CaFeSi2O6 [C2/c] | B3LYP | volume 11.7 Å³ per atom [measured: volume 11.25 Å³/atom (diffraction)]
lutetium monosilicide [Cmcm] | HSE06+D3 | volume 19.2 Å³ per atom